DFT results

CsCN4O2 in P-1 by DFT (LDA) (remark: doubtful: it includes the strain energy of another functional's geometry) => formation energy -0.47 eV/atom
MgZnNa4Si2Se8 in Amm2 by vdW-DF-cx (remark: doubtful: it includes the strain energy of another functional's geometry) => formation energy -0.77 eV/atom
Ga7Te10 in R32 by r²SCAN+rVV10 => formation energy -0.39 eV/atom [lab value: formation enthalpy = -958 kJ/mol (relying on a tabulated enthalpy of Ga₂Te₃, at 298 K, by the electromotive force method)]
Sc2BiSbTe6 in Pm, two-dimensional structure, layer count 1 by r²SCAN+D3(BJ) => formation energy -0.73 eV/atom
TiIr2Ga in I4/mmm by BLYP (remark: doubtful: it includes the strain energy of another functional's geometry) => formation energy -0.70 eV/atom
HfPd3 in R-3m by DFT-r2SCAN => formation energy -0.87 eV/atom [lab value: HfPd3 (P63/mmc): formation enthalpy = -354 kJ/mol (powder, direct synthesis calorimetry)]
Pt3In8Ga in Pm-3m by DFT-r2SCAN => formation energy -0.47 eV/atom
ZrTi5Co4Si6 in Amm2 by DFT-HSE06 => formation energy -0.68 eV/atom
Ba3As2O2Se6 in P-3m1 by MACE-MPA-0 (machine-learned potential) => formation energy -1.30 eV/atom
Ga7N3As4 in R3 by PET-OMAD-S (machine-learned potential) => formation energy -0.26 eV/atom
Mn3Al10 in P63/mmc by DFT (LDA) (remark: doubtful: it includes the strain energy of another functional's geometry) => formation energy -0.25 eV/atom
MgAl2Se4 in I-42m by TM => formation energy -0.95 eV/atom
TiNiCu2 in P4/nmm by PET-OMat-S (machine-learned potential) => formation energy -0.20 eV/atom
CuAg3Zn2Ge2Se8 in C2 by PET-OMat-S (machine-learned potential) => formation energy -0.32 eV/atom
Y2PtSi in Amm2 by PET-OMAD-S (machine-learned potential) => formation energy -1.07 eV/atom
Ti2NbIn in Cmcm by PET-OMat-S (machine-learned potential) => formation energy -0.16 eV/atom
Ca5ZnIn4 in P4/mmm by PET-OMat-S (machine-learned potential) (remark: doubtful: it relaxed to a cell whose proportions differ from the given one's by over 8%) => formation energy -0.44 eV/atom
Ti2Si3Ge in C2 by DFT-r2SCAN => formation energy -0.47 eV/atom
AgAlSeSO8 in Cm by MACE-MPA-0 (machine-learned potential) => formation energy -1.46 eV/atom
Se2F in P1 by DFT (LDA) (remark: doubtful: it includes the strain energy of another functional's geometry) => formation energy -0.69 eV/atom
SnGe3Si3C in Pm by DFT-PBEsol => formation energy 0.29 eV/atom
Cu5Ag4 in I4/mmm by BEEF-vdW (remark: doubtful: it includes the strain energy of another functional's geometry) => formation energy 0.11 eV/atom
SnGeSi4 in I-4m2 by PET-OMat-S (machine-learned potential) => formation energy 0.09 eV/atom
NiCu2Al in I4/mmm by r²SCAN+rVV10 => formation energy -0.26 eV/atom